Calculated properties

| formula | space group | case | functional | result | observed |
|---|---|---|---|---|---|
| L10 RhV | - | at 6 GPa | DFT-r2SCAN | mean atomic volume 13 A^3/atom | RhV (P4/mmm) at ambient pressure: volume = 13.58 Å³/atom (diffraction) |
| Al12NiCu | R-3, rhombohedral | - | DFT-HSE06 | density of states N(E) averaged over approximately EF ± 0.4 eV 0.311 states/eV per atom | - |
| SbAl2B2As5 | R3m, rhombohedral | - | N12 | calculated VBM–CBM gap 0.0 eV | - |
| MnCaNa2P2O8 | P-3m1, trigonal | - | PBEsol+SOC | maximum local spin moment 4.483 Bohr magnetons; maximum absolute site-resolved orbital moment m_orb 0.000 Bohr magnetons | - |
| Cu2Mg2Ba3As4 | P-3m1, trigonal | - | DFT-PBEsol | E_form -0.8 eV per atom | - |
| ordered Ba0.5Sr0.5PO3 | Cm, monoclinic | - | DFT-r2SCAN | median energy of optical excitations 1.942 eV | - |
| Ni7PtCoFe3 | Pmmm, orthorhombic | - | DFT-r2SCAN | longitudinal sound velocity vl (polycrystalline) 5.903 km s⁻¹; transverse elastic wave velocity in the polycrystal 3.230 km s⁻¹; θD^el 477.0 K | - |
| Al2Ta5Ti | P-4m2, tetragonal | - | vdW-DF2 | E_form -0.1 eV per atom | - |